Simulation summary

| compound | symmetry | system | measured | method | remark | result |
|---|---|---|---|---|---|---|
| MnCaF₆ | Fm3̄m | - | - | OFR2 | - | max. atomic spin moment ms 2.664 μ_B |
| C₄H₆ | C2/m | -0.75% (001) biaxial strain | - | SCC-DFTB+LJ (tight binding) | - | mh* (harmonic average over directions) 2.094 m_e |
| ZnTl₂F₄ | I4/mmm | - | - | LDA | doubtful: it includes the strain energy of another functional's geometry | ΔEf -2.3 eV per atom |
| CuPd₂Fe | I4/mmm | parallel spins | - | r²SCAN | - | computed bandgap energy 0.0 eV |
| Co₂NpGe₂ | I4/mmm | - | - | PBEsol | - | average volume per atom 15 Å^3/atom |
| NbCs₂I₆ | Fm3̄m | - | - | PET-OMAD-S (machine-learned potential) | - | bulk modulus B 12 GPa |
| In₂YNaI₆ | R3 | - | - | HSE06 | - | electron band mass 1.39 m_e |
| Al₃Ga₃N₄As₂ | P3m1 | cell parameters taken from Ga₃Al₃N₄P₂ | - | PBEsol | - | n at 193 nm 2.261; extinction coefficient at 193 nm 2.047 |
| In6CN2 | C2/m | on the lattice of Sc6CN2 | - | PBEsol | - | D(E) averaged from about 0.2 eV below to about 0.2 eV above EF 0.271 states/eV per atom |
| Al₃MnNi₂Y₃ | P6̄2m | -2.25% (0001) biaxial strain | - | vdW-DF-cx | - | D(E) averaged from about 0.2 eV below to about 0.2 eV above EF 0.730 states/eV per atom; spin polarisation near the Fermi level 6.28 %; max. atomic spin moment ms 2.540 μ_B |
| W₂Sc₂BC₂ | P1 | - | - | PBEsol | - | average volume per atom 13 Å^3/atom |
| Fe₂RuSr₃O₉ | P3̄m1 | -0.5% (112̄0) biaxial strain | - | PBEsol | - | magnetization M 0.6 μB/atom |
| NbVO₄ | P4̄m2 | - | - | PBEsol+DMFT | - | largest lasting magnetic moment of any d shell in the paramagnetic regime 1.962 μ_B; max. d-shell μ_inst 2.166 μ_B |
| KLiSn4Cl10 | I422 | at 1.5 GPa | - | HSE06@PBE | - | computed minimum direct energy gap 3.677 eV |
| mitrofanovite Pt3Te4 | R-3m | - | - | rev-vdW-DF2 | doubtful: two programs disagree under rev-vdW-DF2 | ΔEf -0.4 eV per atom |
| C5FeO5 | C2/c | at 1 GPa | C5FeO5 (C2/c) at ambient pressure: volume = 16.01 Å³/atom (diffraction) | PET-MAD-S 1.6+D3(BJ) (machine-learned potential) | - | average volume per atom 14 Å^3/atom |
| Mg5RhCu | P4/mmm | - | - | PET-OMAD-S (machine-learned potential) | without LO-TO splitting | highest Γ-point phonon frequency 316 cm-1 |
| Al₃Co₂W | P4/mmm | - | - | LDA | - | computed bandgap energy 0.0 eV |
| PtSnTiS₆ | P3m1 | - | - | r2SCAN+rVV10 | - | ΔEf -0.9 eV per atom |
| 2H-NiSrO₃ | - | +1.5% uniaxial deformation along [11̄00] | - | HISS | doubtful | electron band mass 1.30 m_e |
| AlTi₂ | Cmcm | - | - | PBEsol | - | computed bandgap energy 0.0 eV |
| FePt5 | P4/mmm | - | - | r2SCAN+SOC | - | D(E) averaged from about 0.2 eV below to about 0.2 eV above EF 1.125 states/eV per atom; max. atomic spin moment ms 3.256 μ_B; magnitude of the largest atomic orbital magnetic moment 0.046 μ_B |
| TiIn₃Sc₃Se₈ | R3̄m | - | - | BEEF-vdW | - | ΔEf -1.2 eV per atom |
| CSe₂ | P4₂/mnm | - | - | r2SCAN-L | - | computed minimum direct energy gap 2.539 eV |
| TiNb₄Se₈Te₂ | P3m1 | - | - | vdW-DF-C09 | - | computed bandgap energy 0.0 eV |
| Zr₂Ta₃CN₄ | P3m1 | - | - | LDA | - | D(E) averaged from about 0.2 eV below to about 0.2 eV above EF 0.496 states/eV per atom |
| W2Ti2S5Se3 | P3m1 | - | - | optB88-vdW | - | D(E) averaged from about 0.4 eV below to about 0.4 eV above EF 0.390 states/eV per atom |
| Tl₂BeGeTe₄ | Fmm2 | - | - | Hartree-Fock | doubtful: it includes the strain energy of another functional's geometry | energy difference ΔE with respect to the I4̄2m arrangement having 100% dissimilar-atom pairs 40.20 meV per atom |
| NiCo₂W | P4/mmm | +1.2% uniaxial deformation along [001] | - | SevenNet-0 (machine-learned potential) | - | total energy per atom referenced to zero strain 0.867 meV per atom; tension-positive uniaxial stress 1.967 GPa |
| Cu₃IrMg₄ | P4/mmm | - | - | r²SCAN | - | bulk modulus B 92 GPa |
| PtNa₂C₆N₆ | P3̄1m | +0.5% (0001) biaxial strain | - | HSE06 | - | perpendicular strain ε⊥ along the (0001) normal -0.489 % |
| Al₆Ag₆WMoTi₂ | Fmmm | +2.4% uniaxial deformation along [010] | - | EAM (force field) | - | total energy per atom referenced to zero strain 1.241 meV per atom; tension-positive uniaxial stress 0.938 GPa |